Computed values

At the DFT (PBEsol) level, manganese on the tungsten site (site 1 of 2) in thallium tungsten oxide TlW<sub>6</sub>O<sub>18</sub> (space group No. 183) (site fraction 1/6) shows a length of lattice vector a of 7.248 Å, a c-axis length of 7.764 Å, an average distance from the dopant site to its 6 nearest neighbors of 1.865 Å and a relative change in volume per atom of -1.786 %.
According to DFT (PBEsol), AlInAsSb (space group No. 25) has a length of lattice vector a of 4.298 Å, a b-axis lattice constant of 4.340 Å and a c-axis length of 6.112 Å.
At the r2SCAN meta-GGA level, titanium on the tantalum site (site 2 of 2) in tantalum niobium phosphide TaNbP<sub>2</sub> (space group No. 8) (doped with 16.7% titanium) shows a length of lattice vector a of 11.91 Å, a b-axis lattice constant of 3.327 Å, a c-axis length of 6.652 Å, an average distance from the dopant site to its 6 nearest neighbors of 2.520 Å and a relative change in volume per atom of -0.144 %.
According to DFT (PBE), cadmium on the indium site (site 1 of 5) in indium aluminum antimonide In<sub>5</sub>AlSb<sub>6</sub> (space group No. 8) (doped with 10% cadmium) has a length of lattice vector a of 20.29 Å, a b-axis lattice constant of 4.625 Å, a c-axis length of 9.252 Å, an average distance from the dopant site to its 4 nearest neighbors of 2.824 Å and a relative change in volume per atom of -0.611 %.
At the DFT (PBE) level, SrLiSbS<sub>3</sub> (space group No. 14) shows a length of lattice vector a of 6.004 Å, a b-axis lattice constant of 12.37 Å, a c-axis length of 8.083 Å, a ρ of 3.458 g/cm^3, a mean nearest-neighbor separation of 2.583 Å and a β angle of the conventional unit cell of 91.03 deg. As measured, SrLiSbS3 (P21/c) has a = 5.93, b = 12.326, c = 7.941 Å (single crystal, 296 K, single-crystal X-ray diffraction, on the paper's own axes).
At the rev-vdW-DF2 level, Ru<sub>2</sub>Cl<sub>3</sub>Br<sub>3</sub> (space group No. 38) shows a length of lattice vector a of 5.719 Å, a b-axis lattice constant of 10.80 Å and a c-axis length of 6.251 Å.
At the PBE+D3(BJ) level, SnMoS4 (space group P-6m2) shows a length of lattice vector a of 3.366 Å and a c-axis length of 11.87 Å.
According to DFT (PBE), trigonal CdZrSb₂ (space group P3m1, no. 156) has a length of lattice vector a of 4.736 Å and a c-axis length of 6.263 Å.
At the rev-vdW-DF2 level, 2H-PbI<sub>2</sub> ((0001) biaxial strain, ε<sub>∥</sub> = -3%) shows a length of lattice vector a of 4.434 Å and a c-axis length of 7.222 Å. Measurements on unstrained PbI2 (trigonal, P-3m1) find a = 4.56 Å (quoted experimental value).
At the DFT (PBEsol) level, wurtzite CdTe shows a length of lattice vector a of 4.591 Å, a c-axis length of 7.529 Å, a ρ of 5.799 g/cm^3, a mean nearest-neighbor separation of 2.815 Å and an average nearest-neighbor distance around Te (CN = 4) of 2.816 Å. As measured, it has a = 4.57, c = 7.47 Å (hexagonal) and a density of 5.9 g/cm³ (wurtzite, 300 K).
At the DFT (PBEsol) level, B1 SrTe shows a length of lattice vector a of 6.606 Å, a ρ of 4.958 g/cm^3, a mean nearest-neighbor separation of 3.303 Å and a minimum interatomic distance of 3.303 Å. As measured, SrTe (Fm-3m) has a = 6.66 Å (NaCl type, 298 K) and a density of 4.83 g/cm³ (rock-salt).
At the r2SCAN meta-GGA level, hafnium on the tantalum site (site 1 of 2) in yttrium lutetium tantalum oxide YLuTa<sub>2</sub>O<sub>8</sub> (space group No. 5) (site fraction 1/4) shows a length of lattice vector a of 7.008 Å, a b-axis lattice constant of 10.88 Å, a c-axis length of 5.087 Å, an average distance from the dopant site to its 4 nearest neighbors of 2.004 Å and a relative change in volume per atom of 0.412 %.
At the DFT (PBEsol) level, sulfur on the nitrogen site (next to 2 Al and 2 Ga) in gallium aluminum nitride GaAl<sub>2</sub>N<sub>3</sub> (space group No. 36) (site fraction 1/18) shows a length of lattice vector a of 9.533 Å, a b-axis lattice constant of 5.498 Å, a c-axis length of 5.147 Å, an average distance from the dopant site to its 4 nearest neighbors of 2.265 Å and a relative change in volume per atom of 4.482 %.
At the DFT (PBE) level, Ga substituting for Zn in Mg3ZnO4 (space group C2/m) (1 in 4) shows a length of lattice vector a of 10.07 Å, a b-axis lattice constant of 3.038 Å, a c-axis length of 5.256 Å, an average distance from the dopant site to its 6 nearest neighbors of 2.170 Å and a relative change in volume per atom of 1.670 %.
According to PBE+D3(BJ), the indium gallium telluride InGaTe<sub>2</sub> (space group No. 6) has a length of lattice vector a of 7.262 Å, a b-axis lattice constant of 4.185 Å, a c-axis length of 8.807 Å, a ρ of 5.674 g/cm^3, a mean nearest-neighbor separation of 2.648 Å and a β angle of the conventional unit cell of 105.9 deg.
According to DFT (PBEsol), the tantalum oxide Ta<sub>6</sub>O (space group No. 12) has a length of lattice vector a of 4.849 Å, a b-axis lattice constant of 9.591 Å and a c-axis length of 4.845 Å.
At the PBE+D3(BJ) level, Sn substituting for Sb (site 3 of 3) in BiSb3S3Te3 (space group Cm) (1 in 9) shows a length of lattice vector a of 7.064 Å, a b-axis lattice constant of 4.128 Å, a c-axis length of 19.18 Å, an average distance from the dopant site to its 3 nearest neighbors of 2.795 Å and a relative change in volume per atom of -0.523 %.
According to r2SCAN meta-GGA, InH<sub>2</sub>F (space group No. 123) has a length of lattice vector a of 3.752 Å and a c-axis length of 4.290 Å.
At the r2SCAN meta-GGA level, aluminum on the tin site in rock-salt SnP (space group No. 225) (site fraction 1/16) shows a length of lattice vector a of 5.523 Å, an average distance from the dopant site to its 6 nearest neighbors of 2.639 Å and a relative change in volume per atom of -1.494 %.
According to r2SCAN meta-GGA, oxygen on the fluorine site in calcium chromium fluoride CaCrF<sub>4</sub> (space group No. 140) (site fraction 1/16) has a length of lattice vector a of 5.376 Å, a c-axis length of 10.56 Å, an average distance from the dopant site to its nearest neighbor of 1.900 Å and a relative change in volume per atom of -2.316 %.
At the r2SCAN meta-GGA level, the rubidium palladium nickel sulfide Rb<sub>4</sub>Pd<sub>3</sub>Ni<sub>3</sub>S<sub>8</sub> (space group No. 5) shows a length of lattice vector a of 5.878 Å, a b-axis lattice constant of 27.28 Å and a c-axis length of 6.035 Å.
According to DFT (PBEsol), the Ag-Zn compound Ag<sub>3</sub>Zn (space group No. 221) has a length of lattice vector a of 3.999 Å, a ρ of 10.10 g/cm^3, a mean nearest-neighbor separation of 2.828 Å and a minimum interatomic distance of 2.828 Å.
According to DFT (PBE), lead on the platinum site (site 3 of 4) in Fe-Co-Pt compound FeCo<sub>6</sub>Pt<sub>7</sub> (space group No. 123) (doped with 7.14% lead) has a length of lattice vector a of 2.714 Å, a c-axis length of 26.36 Å, an average distance from the dopant site to its 12 nearest neighbors of 2.783 Å and a relative change in volume per atom of 1.850 %.
According to r2SCAN meta-GGA, cadmium on the indium site in φ-In<sub>2</sub>Ag (doped with 6.25% cadmium) has a length of lattice vector a of 6.841 Å, a c-axis length of 5.750 Å, an average distance from the dopant site to its 15 nearest neighbors of 3.357 Å and a relative change in volume per atom of -0.310 %.